DFT results

| compound | space group | method | V/N [Å3/atom] | experiment |
|---|---|---|---|---|
| ThCo2Si2 | I4/mmm | r2SCAN+rVV10 | 15.5 | - |
| Pb₂CdO₂I₂ | No. 12 | r2SCAN+rVV10 | 25.4 | - |
| strontium iodide | No. 62 | r2SCAN+rVV10 | 45.9 | volume 42.38 Å³/atom (diffraction) |
| rhombohedral bismuth(III) selenide | No. 166 | r2SCAN+D3 | 29.1 | volume 28.38 Å³/atom (diffraction) |
| Ac₂GeF₂ | No. 164 | r2SCAN meta-GGA | 25.2 | - |
| Mg₆IrGe₂H₆ | No. 139 | r2SCAN meta-GGA | 13.5 | - |
| K2MgSe2 | Ibam | r2SCAN+rVV10 | 30.4 | - |
| rubidium tetrafluoroaluminate | No. 123 | r2SCAN meta-GGA | 14.1 | volume 14.07 Å³/atom (diffraction) |
| Zr₂SI₂ | No. 166 | r2SCAN+rVV10 | 26.7 | - |
| Na2WO4 | Pbcn | r2SCAN+rVV10 | 12.6 | Na2WO4 (Fd-3m): volume 13.59 Å³/atom (298 K, diffraction) |
| Bi₄SiTe₅ | No. 87 | r2SCAN meta-GGA | 32.0 | - |
| BaLaF5 | Cm | r2SCAN meta-GGA | 15.7 | - |
| Pt₅Bi₈I₃ | No. 12 | r2SCAN+rVV10 | 28.5 | - |
| MgTi₂RuH₄ | No. 123 | DFT (PBEsol) | 9.1 | - |
| LiTi₂Si₂ | No. 71 | DFT (PBE) | 14.8 | - |
| Ca₂RhH₄ | No. 139 | r2SCAN meta-GGA | 13.0 | - |
| KYPt₂Sb₂ | No. 194 | DFT (PBEsol) | 25.4 | - |
| MAX-phase Mo₂GaC | - | r2SCAN meta-GGA | 13.2 | - |
| YAlSi | No. 63 | r2SCAN meta-GGA | 19.6 | volume 19.57 Å³/atom (diffraction) |
| lanthanum oxybromide | No. 129 | r2SCAN+D4 | 21.4 | volume 21.07 Å³/atom (diffraction) |
| TlCuZrS₃ | No. 63 | HSE06 hybrid DFT | 21.9 | - |
| Na₃B₇O₁₂ | No. 2 | r2SCAN meta-GGA | 10.6 | volume 10.55 Å³/atom (diffraction) |
| Na₆Li₂Hg | No. 99 | r2SCAN meta-GGA | 30.4 | - |
| PdBeH | P4/mmm | r2SCAN meta-GGA | 8.8 | - |